| Formula | Symmetry | Case | Theory | Remark | Result | measured |
|---|---|---|---|---|---|---|
| Nb4Ta3Mo2 | P-3m1 | - | MACE-MPA-0 (machine-learned potential) | - | elastic constant C<sub>44</sub> 57.09 GPa; Hill-averaged Poisson ratio 0.415; longitudinal acoustic velocity (polycrystalline average) 4.682 km s⁻¹; transverse acoustic velocity v<sub>T</sub> in polycrystalline form 1.784 km s⁻¹; Debye temperature from elastic constants 231.6 K | - |
| MgPd4Ag4 | I4/mmm | -3% biaxial strain in the (110) plane | EAM (force field) | - | V/N 16 Å³ per atom | - |
| Co<sub>3</sub>Fe<sub>5</sub>Ti | Imm2 | - | EAM (force field) | - | Voigt–Reuss–Hill shear modulus 69.43 GPa; VRH Young's modulus 183.9 GPa; Hill-averaged Poisson ratio 0.324; longitudinal acoustic velocity (polycrystalline average) 5.852 km s⁻¹; transverse acoustic velocity v<sub>T</sub> in polycrystalline form 2.986 km s⁻¹; Debye temperature from elastic constants 435.8 K | - |
| AlCo<sub>2</sub>Ni | P4/mmm | - | rev-vdW-DF2 | - | density of states N(E) averaged over approximately E<sub>F</sub> ± 0.2 eV 1.233 states/eV per atom; mean Fermi speed 1.879 10⁵ m/s; spin polarisation near the Fermi level -70.20 %; maximum local spin moment 1.275 Bohr magnetons | - |
| F<sub>6</sub>Pb<sub>2</sub>Zn | I4/mmm | - | HSE06+BSE | - | binding energy E<sub>b</sub> of the lowest-energy direct exciton 0.656 eV; reflectance R at λ = 589 nm 9.840 %; index of refraction n for 589 nm light 1.914 | - |
| Cd<sub>5</sub>Hg<sub>2</sub>STe<sub>6</sub> | Cm | -1.2% biaxial strain in the (001) plane | Stillinger-Weber (force field) | - | V/N 32 Å³ per atom | - |
| Cu<sub>4</sub>ScSr<sub>2</sub>YZn<sub>4</sub> | C2/m | on the lattice of Sr2YScAu4Zn4 | r2SCAN+rVV10+SOC | - | calculated bandgap energy 0.0 eV | - |
| Pb4Sb6S13 | P1 | - | HISS+SOC | - | calculated smallest direct gap 1.758 eV | - |
| ε1-Cu<sub>3</sub>Ge | Pmmn | +1% biaxial strain in the (001) plane | r2SCAN | - | lattice constant a 4.221 angstrom; cell parameter along the b axis 5.288 angstrom; lattice constant c 4.479 angstrom; density 8.745 g/cc; average distance from each atom to its closest neighbor 2.565 angstrom; shortest bond length from Cu to its first coordination sphere 2.555 angstrom | Cu3Ge (Pmmn): a = 4.2 Å (on the paper's own axes) |
| Mn3Fe4Co | P2/m | at 20 GPa | MEAM (force field) | - | V/N 11 Å³ per atom | - |
| LaErLi2Si2 | P-3m1 | - | PET-OMat-S (machine-learned potential) | - | Voigt–Reuss–Hill shear modulus 47.36 GPa; VRH Young's modulus 112.4 GPa; elastic constant C<sub>11</sub> 128.8 GPa; elastic constant C<sub>12</sub> 25.68 GPa; elastic constant C<sub>13</sub> 31.12 GPa; elastic constant C<sub>33</sub> 105.2 GPa | - |
| CaO<sub>3</sub>P | R-3 | - | r2SCAN | - | density 3.853 g/cc; average distance from each atom to its closest neighbor 1.886 angstrom; lattice constant a 5.294 angstrom; lattice constant c 12.68 angstrom; mean P-site bond distance (CN = 6) 1.882 angstrom | - |
| C<sub>3</sub>Ge<sub>5</sub>PbSi<sub>7</sub> | R3m | at 12 GPa | BLYP | - | density of states N(E) averaged over approximately E<sub>F</sub> ± 0.4 eV 0.108 states/eV per atom | - |
| Al<sub>3</sub>Pt<sub>2</sub> | P-3m1 | -1.2% uniaxial strain along [0001] | MEAM (force field) | - | lowest optical phonon frequency at Γ (imaginary shown as negative) 142.7 cm^-1 | - |
| Co<sub>6</sub>Mn<sub>5</sub>Si | Immm | +4.5% biaxial strain in the (001) plane | PBEsol | - | V/N 12 Å³ per atom | - |
| Cu<sub>2</sub>Se<sub>4</sub>TiTl<sub>2</sub> | C2/m | - | PBEsol | - | density of states N(E) averaged over approximately E<sub>F</sub> ± 0.2 eV 0.194 states/eV per atom | - |
| YPt2Ni | P4/mmm | - | r2SCAN | - | longitudinal acoustic velocity (polycrystalline average) 4.396 km s⁻¹; transverse acoustic velocity v<sub>T</sub> in polycrystalline form 2.312 km s⁻¹; Debye temperature from elastic constants 303.6 K | - |
| F<sub>3</sub>Ge<sub>3</sub>O<sub>4</sub>Sb | P1 | on the lattice of Ge3PO4F3 | HSE06 | - | calculated smallest direct gap 3.529 eV | - |
| CoMgMnPt | P-42m | +2% biaxial strain in the (100) plane | HSE06 | - | density of states N(E) averaged over approximately E<sub>F</sub> ± 0.4 eV 0.383 states/eV per atom; maximum local spin moment 4.276 Bohr magnetons | - |
| Cl<sub>5</sub>K<sub>2</sub>Ni | I4mm | on the lattice of Rb2NiCl5 | HISS | - | calculated bandgap energy 2.1 eV | - |
| IrRu8 | I4/mmm | - | HSE06 | - | V/N 13 Å³ per atom | - |
| GeMg<sub>2</sub>O<sub>6</sub>Si | P1 | +0.75% uniaxial strain along [001] | r2SCAN | doubtful | hole effective mass (harmonic mean over directions) 1.690 m0 | - |
| Al<sub>3</sub>LaMg<sub>4</sub> | P4/mmm | -1% biaxial strain in the (100) plane | TM | - | calculated bandgap energy 0.0 eV | - |
| S | P3<sub>2</sub>21 | +1.5% uniaxial strain along [0001] | rev-vdW-DF2 | doubtful: it relaxed to a cell whose proportions differ from the given one's by over 8% | calculated bandgap energy 1.6 eV | unstrained S (Fddd): band gap = 2.6 eV (300 K) |
| Al<sub>3</sub>CSc<sub>5</sub> | P6<sub>3</sub>/mcm | - | BEEF-vdW | doubtful: it includes the strain energy of another functional's geometry | formation energy -0.4 eV per atom | - |
| Ca3LaTe4 | Cmmm | on the lattice of Ca3LaSe4 | LAK | - | density of states N(E) averaged over approximately E<sub>F</sub> ± 0.2 eV 0.223 states/eV per atom | - |
| β-BaCu<sub>2</sub>S<sub>2</sub> | - | +0.75% uniaxial strain along [110] | PET-MAD-S 1.6 (machine-learned potential) | - | V/N 19 Å³ per atom | unstrained BaCu2S2 (Pnma): volume = 19.51 Å³/atom (diffraction) |
| Mg<sub>2</sub>NbO<sub>3</sub> | P-3m1 | - | PET-OMat-S (machine-learned potential) | - | elastic constant C<sub>44</sub> 137.8 GPa; Hill-averaged Poisson ratio 0.216; longitudinal acoustic velocity (polycrystalline average) 8.316 km s⁻¹; transverse acoustic velocity v<sub>T</sub> in polycrystalline form 5.005 km s⁻¹; Debye temperature from elastic constants 763.2 K | - |
| Hg<sub>2</sub>Pb<sub>3</sub>S<sub>4</sub>Se | I-4m2 | - | LDA | - | V/N 31 Å³ per atom | - |
| Hg<sub>3</sub>S<sub>5</sub>Se<sub>3</sub>Zn<sub>5</sub> | P3m1 | -0.5% biaxial strain in the (0001) plane | Stillinger-Weber (force field) | - | V/N 23 Å³ per atom | - |
| Hf2NbTe6 | P-31c | - | LDA | - | density of states N(E) averaged over approximately E<sub>F</sub> ± 0.4 eV 0.550 states/eV per atom | - |
| CoMgSn | P4/nmm | on the lattice of MgCoGe | PBEsol | - | average distance from each atom to its closest neighbor 2.532 angstrom; mean Sn-site bond distance (CN = 4) 2.490 angstrom | - |